Calculated properties

CsRb3Te2Cl8Br4 in P-4m2 / r2SCAN / average volume per atom: 32.9 Å^3/atom
triclinic GeO16Si3Sr8 in P1, No. 1 / r2SCAN / average volume per atom: 14.3 Å^3/atom
SnC5Si2 in I-4 / GFN1-xTB (tight binding) / average volume per atom: 10.0 Å^3/atom
orthorhombic Rh2Si2Sm in Fmmm, No. 69 / MACE-MPA-0 (machine-learned potential) / average volume per atom: 17.0 Å^3/atom
trigonal As2CsNa2Rb3 in P3m1, No. 156 / MACE-MPA-0 (machine-learned potential) / average volume per atom: 38.7 Å^3/atom
monoclinic Hf5SSe9 in Cm, No. 8 / rev-vdW-DF2 / average volume per atom: 24.6 Å^3/atom
cadmium tin phosphide chalcopyrite / LAK / average volume per atom: 26.7 Å^3/atom
monoclinic indium tantalate in C2, No. 5 / MACE-MPA-0 (machine-learned potential) / average volume per atom: 12.5 Å^3/atom; vs experiment: InTaO4 (P2/c): volume 11.98 Å³/atom (diffraction)
rhombohedral C4MoTaZr2 in R3m, No. 160 / PBEsol / average volume per atom: 11.5 Å^3/atom
Mo2GeSi3 in P4mm / r2SCAN / average volume per atom: 13.8 Å^3/atom
hexagonal CuGeTi in P63mc, No. 186 / PET-OMAD-S (machine-learned potential) / average volume per atom: 14.1 Å^3/atom
tetragonal Al4GaN5 in I-4, No. 82 / PBEsol / average volume per atom: 10.7 Å^3/atom
monoclinic Cd2Se3Te2Zn3 in Cm, No. 8 / N12 / average volume per atom: 27.1 Å^3/atom
monoclinic Mg13Mn in C2/m, No. 12 / PET-OMat-S (machine-learned potential) (remark: not the ground state) / average volume per atom: 22.2 Å^3/atom
monoclinic CoFeNi5Pd2 in Cm, No. 8 / HSE06 / average volume per atom: 12.6 Å^3/atom
triclinic Ag4O8SiSnZn2 in P1, No. 1 / PBEsol / average volume per atom: 13.6 Å^3/atom
tetragonal Hf3Pd4Ti4Zr in I4mm, No. 107 / PET-OMat-S (machine-learned potential) / average volume per atom: 18.0 Å^3/atom
trigonal GeTe2Y3 in P-3m1, No. 164 / r2SCAN / average volume per atom: 28.3 Å^3/atom
monoclinic Cs2F4O2W in C2/m, No. 12 / MACE-MPA-0+D3(BJ) (machine-learned potential) / average volume per atom: 20.3 Å^3/atom
triclinic Co2Cu2Ni3 in P-1, No. 2 / MACE-MPA-0 (machine-learned potential) / average volume per atom: 11.3 Å^3/atom
tetragonal GeLa4Mg3 in P4/mmm, No. 123 / r2SCAN / average volume per atom: 30.2 Å^3/atom
tetragonal FePd4Pt4 in I4/mmm, No. 139 / PBEsol / average volume per atom: 14.5 Å^3/atom
monoclinic LuS2 in P21/c, No. 14 / SevenNet-0 (machine-learned potential) / average volume per atom: 19.2 Å^3/atom
VZnHgGa in Pmmm / r2SCAN+SOC / average volume per atom: 15.6 Å^3/atom